Compound & Space group & Case & Theory & Remark & Result & expt. \\
\hline
As1 B1 Nb1 O1 & #129 & - & hybrid DFT (HSE06) & - & mean density of states in a window of roughly ±0.2 eV centred on E$_{F}$ 0.300 states/eV per atom & - \\
Ba1 La1 N5 Ti2 & #123 & on the lattice of BaLaTi2O5 & vdW-DF3-opt2 & - & mean density of states in a window of roughly ±0.2 eV centred on E$_{F}$ 0.622 states/eV per atom & - \\
Zr2GaB & R-3m & -1% biaxial strain in the (11-20) plane & DFT-PBEsol & - & mean density of states in a window of roughly ±0.2 eV centred on E$_{F}$ 0.446 states/eV per atom; mean Fermi speed 4.772 10⁵ m/s; strain-induced change in total energy 2.469 meV per atom; ⟨σ$_{∥}$⟩ (tension positive) -2.274 GPa & - \\
Ag4 Cd1 Sc5 & #123 & - & hybrid DFT (HSE06) & doubtful: the average over energy may be far from the value at the Fermi level itself, and can even change the other way & mean density of states in a window of roughly ±0.2 eV centred on E$_{F}$ 0.604 states/eV per atom & - \\
Ge3 Nb2 Si3 Ta1 & #5 & - & AM05 & - & mean density of states in a window of roughly ±0.2 eV centred on E$_{F}$ 0.393 states/eV per atom & - \\
F1 O2 Pd1 & #20 & - & OFR2 & - & mean density of states in a window of roughly ±0.2 eV centred on E$_{F}$ 0.479 states/eV per atom & - \\
TiSe$_{2}$ (titanium diselenide) & #186 & - & DFT (LDA) & - & mean density of states in a window of roughly ±0.2 eV centred on E$_{F}$ 0.354 states/eV per atom & - \\
PdPt4 & C2/m & -1% uniaxial strain along [010] & DFT (r2SCAN) & - & mean density of states in a window of roughly ±0.2 eV centred on E$_{F}$ 1.786 states/eV per atom; strain-induced change in total energy 0.715 meV per atom; σ$_{uniaxial}$ (tensile > 0) -1.952 GPa & - \\
Co4Fe3Pd & P-6m2 & - & DFT-PBEsol & - & mean density of states in a window of roughly ±0.2 eV centred on E$_{F}$ 1.196 states/eV per atom; spin polarisation near the Fermi level -67.30 %; maximum local spin moment 2.480 μ_B & - \\
Sc2CuAl3 & P3m1 & on the lattice of Sc2CuGa3 & DFT (LDA) & - & mean density of states in a window of roughly ±0.2 eV centred on E$_{F}$ 0.417 states/eV per atom & - \\
Bi4 Sb1 Sc5 & #87 & - & DFT (r2SCAN) & - & mean density of states in a window of roughly ±0.2 eV centred on E$_{F}$ 0.157 states/eV per atom & - \\
C3 N1 Nb6 & #146 & - & hybrid DFT (HSE06) & - & mean density of states in a window of roughly ±0.2 eV centred on E$_{F}$ 0.385 states/eV per atom & - \\
Ag1 Cu1 Ni1 Pt1 Ru4 & #25 & - & SOGGA & - & mean density of states in a window of roughly ±0.2 eV centred on E$_{F}$ 1.523 states/eV per atom & - \\
Bi3 Sc4 Se1 & #65 & - & DFT (r2SCAN) & - & mean density of states in a window of roughly ±0.2 eV centred on E$_{F}$ 0.363 states/eV per atom & - \\
VSi$_{2}$ (vanadium disilicide) & #139 & - & DFT-PBEsol & - & mean density of states in a window of roughly ±0.2 eV centred on E$_{F}$ 0.399 states/eV per atom; mean Fermi speed 5.064 10⁵ m/s; Voigt–Reuss–Hill shear modulus 136.2 GPa; modulus of elasticity (Hill average) 327.9 GPa; energy relative to the P6422 phase 68.90 meV per atom; polycrystalline Poisson's ratio ν (Hill average) 0.204 & VSi2 (P6222): shear modulus = 147.9 GPa (single crystal, Hill average of measured single-crystal elastic constants), Young's modulus = 331 GPa, Poisson's ratio = 0.158 (single crystal, Hill average of measured single-crystal elastic constants) \\
Al1 Ba3 Sn2 Zn1 & #44 & - & HISS+SOC & - & mean density of states in a window of roughly ±0.2 eV centred on E$_{F}$ 0.415 states/eV per atom & - \\
Ti3S4SeTe & P3m1 & - & GFN1-xTB (tight binding) & doubtful: it relaxed to a cell whose proportions differ from the given one's by over 8% & mean density of states in a window of roughly ±0.2 eV centred on E$_{F}$ 1.858 states/eV per atom & - \\
SnGe & C2/m & +1.6% biaxial strain in the (001) plane & EV93 & - & mean density of states in a window of roughly ±0.2 eV centred on E$_{F}$ 0.014 states/eV per atom & - \\
Nb1 Si4 Ti2 V1 & #47 & - & vdW-DF2 & - & mean density of states in a window of roughly ±0.2 eV centred on E$_{F}$ 0.539 states/eV per atom & - \\
Co4NiCu3 & R-3m & - & DFT-PBEsol & - & mean density of states in a window of roughly ±0.2 eV centred on E$_{F}$ 1.067 states/eV per atom; spin polarisation near the Fermi level -71.79 %; maximum local spin moment 1.607 μ_B & - \\
bcc molybdenum & - & -2.4% uniaxial strain along [001] & SG4 & - & mean density of states in a window of roughly ±0.2 eV centred on E$_{F}$ 0.617 states/eV per atom; mean Fermi speed 8.037 10⁵ m/s; strain-induced change in total energy 13.04 meV per atom; σ$_{uniaxial}$ (tensile > 0) -10.76 GPa & - \\
Hf2 Ni4 Ru3 & #12 & - & optPBE-vdW & - & mean density of states in a window of roughly ±0.2 eV centred on E$_{F}$ 0.790 states/eV per atom & - \\
Cr3Si-type V$_{3}$Pt & - & at 1.5 GPa & TM & - & mean density of states in a window of roughly ±0.2 eV centred on E$_{F}$ 1.415 states/eV per atom & - \\
Ru (ruthenium) & #166 & - & DFT-PBEsol & - & mean density of states in a window of roughly ±0.2 eV centred on E$_{F}$ 0.852 states/eV per atom; mean Fermi speed 5.475 10⁵ m/s & - \\
Fe1 Hf2 N1 & #194 & on the lattice of Hf2GaN & hybrid DFT (HSE06) & - & mean density of states in a window of roughly ±0.2 eV centred on E$_{F}$ 0.380 states/eV per atom; spin polarisation near the Fermi level 38.88 %; maximum local spin moment 2.700 μ_B & - \\
Au2 Pd1 Y4 Zn1 & #166 & +2% uniaxial strain along [11-20], other dimensions held & DFT (r2SCAN) & - & mean density of states in a window of roughly ±0.2 eV centred on E$_{F}$ 0.542 states/eV per atom; strain-induced change in total energy 3.614 meV per atom; σ$_{uniaxial}$ (tensile > 0) 2.498 GPa & - \\
Al1 Ga6 Hg1 & #123 & at 10 GPa & DFT (r2SCAN) & doubtful & mean density of states in a window of roughly ±0.2 eV centred on E$_{F}$ 0.293 states/eV per atom & - \\
Pd2BiTe & P-6m2 & -2.4% uniaxial strain along [1-100] & DFT-PBEsol & - & mean density of states in a window of roughly ±0.2 eV centred on E$_{F}$ 0.501 states/eV per atom; mean Fermi speed 5.965 10⁵ m/s; strain-induced change in total energy 2.157 meV per atom; σ$_{uniaxial}$ (tensile > 0) -1.341 GPa & - \\
Cr1 Ru2 Y2 & #71 & - & r2SCAN+rVV10 & - & mean density of states in a window of roughly ±0.2 eV centred on E$_{F}$ 0.819 states/eV per atom & - \\
Ag3 La1 Y1 Zn1 & #8 & - & DFT (r2SCAN) & - & mean density of states in a window of roughly ±0.2 eV centred on E$_{F}$ 0.657 states/eV per atom & - \\
V4 W1 & #166 & at 1.5 GPa & DFT-PBEsol & - & mean density of states in a window of roughly ±0.2 eV centred on E$_{F}$ 1.381 states/eV per atom & - \\
Co1 Mo1 Ti1 & #44 & on the lattice of WMoCo & DFT (LDA) & - & mean density of states in a window of roughly ±0.2 eV centred on E$_{F}$ 1.151 states/eV per atom; mean Fermi speed 2.391 10⁵ m/s & - \\